r2SCAN gives Cu$_4$Ni$_3$MoO$_8$ (No. 166) (remark: the magnetic order is undecided) a net magnetic moment of 0.38 μB per atom.

r2SCAN gives ScSi (scandium monosilicide) (No. 62) a net magnetic moment of 0.00 μB per atom.

r2SCAN gives LaLuO3 (Pnma) a net magnetic moment of 0.00 μB per atom.

r2SCAN predicts that TlHf2V3O12 (R-3c) has a net magnetic moment of 0.00 μB per atom.

r2SCAN+rVV10 predicts that Be$_3$SiSb$_2$Te$_2$ (No. 115) has a net magnetic moment of 0.00 μB per atom.

r2SCAN predicts that GaVO$_4$ (gallium vanadate) (No. 9) has a net magnetic moment of 0.00 μB per atom.

r2SCAN gives SiS2 (I-43m) a net magnetic moment of 0.00 μB per atom.

r2SCAN+rVV10 predicts that AcBi$_2$ (No. 14) has a net magnetic moment of 0.00 μB per atom.

r2SCAN+rVV10 predicts that In$_3$Se$_4$ (No. 164) has a net magnetic moment of 0.00 μB per atom.

r2SCAN+rVV10 predicts that CsRb$_2$TlRe$_4$Te$_8$Se$_2$ (No. 146) has a net magnetic moment of 0.00 μB per atom.

r2SCAN gives Pt$_2$Nb$_3$O$_7$ (No. 51) a net magnetic moment of 0.00 μB per atom.

r2SCAN gives Gd$_2$Te$_2$O$_7$ (No. 227) (remark: the magnetic order is undecided) a net magnetic moment of 0.00 μB per atom.

r2SCAN gives Ca3Y2C10 (C2/m) a net magnetic moment of 0.00 μB per atom.

r2SCAN predicts that YTh3C2As2 (C2) has a net magnetic moment of 0.00 μB per atom.

r2SCAN predicts that Rb$_2$TiIr$_2$WO$_{12}$ (No. 8) has a net magnetic moment of 0.00 μB per atom.

r2SCAN+U predicts that MgTiIrO$_6$ (No. 102) has a net magnetic moment of 0.00 μB per atom.

B3LYP predicts that CaGe$_3$Se$_4$ (No. 8) has a net magnetic moment of 0.00 μB per atom.

r2SCAN predicts that MnFeRu$_2$Ga$_2$ (No. 164) (remark: the magnetic order is undecided) has a net magnetic moment of 0.00 μB per atom.

r2SCAN predicts that Zn$_3$InGe$_4$O$_{12}$ (No. 146) has a net magnetic moment of 0.00 μB per atom.

r2SCAN+rVV10 gives Pb$_4$Bi$_2$Te (No. 166) a net magnetic moment of 0.00 μB per atom.

r2SCAN gives CuAu3O6 (P1) a net magnetic moment of 0.00 μB per atom.

r2SCAN+rVV10 predicts that LiBeSb (No. 160) has a net magnetic moment of 0.00 μB per atom.

r2SCAN gives K4CdBi2 (R-3m) a net magnetic moment of 0.00 μB per atom.

r2SCAN gives FeCoPt (No. 74) a net magnetic moment of 1.75 μB per atom.

HSEsol gives zinc-blende scandium phosphide a net magnetic moment of 0.00 μB per atom.

r2SCAN predicts that Co$_3$B (tricobalt boride) (No. 63) has a net magnetic moment of 1.07 μB per atom. As measured, Co3B (Pnma) has a net moment of 0.825 μB/atom (at a low temperature, on a bulk sample).

r2SCAN+U gives Ga$_2$V$_4$O$_{13}$ (No. 12) a net magnetic moment of 0.00 μB per atom.

r2SCAN+rVV10 predicts that Ge$_3$TeSe$_2$ (No. 12) has a net magnetic moment of 0.00 μB per atom.

r2SCAN+rVV10 gives CsSn$_2$I$_5$ (No. 65) a net magnetic moment of 0.00 μB per atom.

r2SCAN gives CuP$_2$Se (No. 12) a net magnetic moment of 0.00 μB per atom.

r2SCAN+rVV10 predicts that KCdWTe$_2$Cl$_3$ (No. 143) has a net magnetic moment of 0.00 μB per atom.

r2SCAN gives GaGe$_2$Si$_4$As (No. 121) a net magnetic moment of 0.00 μB per atom.